Within PBEsol, a (110) film of tungsten (~13 Å thick, outermost W replaced by Ru) is found to have a work function of 4.70 eV.
the rock-salt hafnium nitride(110) surface (4.8-Å-thick slab) was studied in LDA, where its work function equals 3.98 eV. Experiment gives HfN (Fm-3m) a work function of 3.7 eV.
A sheet of HfSnTe3S in Pm (1 layer) was studied in LDA (remark: doubtful), where its work function equals 5.49 eV.
the FeCoB2(010) surface in P2_1/m (4.5-Å-thick slab) was studied in PBE, where its work function equals 5.08 eV.
Within r2SCAN, the AgNiAl(110) surface in I4mm (10.6-Å-thick slab) is found to have a work function of 4.71 eV.
the NiRhCuAl(110) surface in Pmm2 (6.4-Å-thick slab) was studied in PBE, where its work function equals 4.82 eV.
the TaNb2C3(001) surface in Immm (9.5-Å-thick slab) was studied in PBE, where its work function equals 3.77 eV.
the CaCo2P2(100) surface in I4/mmm (5.8-Å-thick slab) was studied in PBE, where its work function equals 4.02 eV.
Within optB88-vdW, a (100) film of LaFeSi (~8 Å thick, indexed on the ordered crystal's axes) is found to have a work function of 3.02 eV.
Within PBEsol, the ordered Nb0.5Ta0.5C(110) surface in P4/mmm (4.5-Å-thick slab) is found to have a work function of 3.34 eV.
Within PBE, the MgPb(001) surface in C2/m (16.1-Å-thick slab) is found to have a work function of 3.93 eV.
A (100) film of AgCuAl (about 8 Å thick, with Pt for the outermost Ag) was studied in PBE, where its work function equals 4.47 eV.
A (11-20) film of AgAl (about 9 Å thick) was studied in revPBE+D3, where its work function equals 3.98 eV.
the palladium(110) surface (4.1-Å-thick slab) was studied in LDA, where its work function equals 5.08 eV. Experimentally, it has a work function of 5.2 eV ((110) face).
A sheet of CaNiPI in R3m (3 layers) was studied in PBE+D3(BJ) (remark: doubtful), where its work function equals 5.33 eV.
the HfZr2N3(10-10) surface in P-3m1 (8.3-Å-thick slab) was studied in PBE, where its work function equals 3.29 eV.
Within PBEsol, a (11-20) film of PtNiAl3 (~8 Å thick, outermost Al replaced by Ru) (remark: doubtful) is found to have a work function of 4.96 eV.
the Ti3Cr2N5(100) surface in C2/m (4.3-Å-thick slab) was studied in PBEsol, where its work function equals 3.82 eV.
Within PBEsol, the (10-10) surface of LuS in P63/mmc (9.4 Å film) is found to have a work function of 3.69 eV.
the SrAuSi3(100) surface in I4mm (8.8-Å-thick slab) was studied in LDA, where its work function equals 3.70 eV.
the AlB2-type hafnium diboride(11-20) surface (9.4-Å-thick slab) was studied in r2SCAN, where its work function equals 4.31 eV. In the lab, HfB2 (P6/mmm) shows a work function of 3.85 eV.
Within r2SCAN, a sheet of hafnium ditelluride in P-3m1 (3-layer) is found to have a work function of 4.86 eV.
A (001) film of trititanium pentoxide (~10 Å thick) was studied in PBEsol, where its work function equals 3.18 eV.
A (10-10) film of PtSb (~11 Å thick, outermost Sb replaced by Pb) was studied in revPBE, where its work function equals 3.50 eV.